First-principles data

Calculations on InAl₂P₃ (space group I4̄m2, tetragonal) with GFN1-xTB (tight binding) yield an atomic volume of 23.1 Å³/atom.
Calculations on MgZnAl4O8 (space group F-43m) with rigid-ion Morse (force field) yield an atomic volume of 9.4 Å³/atom.
With optB88-vdW, we obtain for BiI3-type VBr₃ an atomic volume of 26.6 Å³/atom.
As measured, MnO2 (Pnma) has a volume of 9.87 Å³/atom (diffraction). Calculations on ramsdellite MnO₂ (space group Pnma, orthorhombic) with GGA-PBE (remark: not the ground state) yield an atomic volume of 10.3 Å³/atom.
Experimentally, AgInTe2 (I-42d) has a volume of 33.02 Å³/atom (diffraction). With GGA-PBEsol, we obtain for AgInTe2 (space group I-42d) an atomic volume of 33.0 Å³/atom.
Calculations on ordered ScAl₀.₅Ga₀.₅O₃ (space group Cm, monoclinic) with r²SCAN yield an atomic volume of 11.6 Å³/atom.
With Stillinger-Weber (force field), we obtain for ordered ZnTe₀.₂₅S₀.₇₅ (space group P4̄3m, cubic) an atomic volume of 22.1 Å³/atom.
Calculations on HfTiO4 (space group P21) with SevenNet-l3i5+D3(BJ) (machine-learned potential) yield an atomic volume of 10.2 Å³/atom.